DFT results

When vanadium(II) oxide (VO) [#166] (R-3m before relaxation) is calculated with r²SCAN, the mean atomic volume is 8.7 Å³/atom. When VO (Fm-3m) is measured, the volume is 8.57 Å³/atom (diffraction).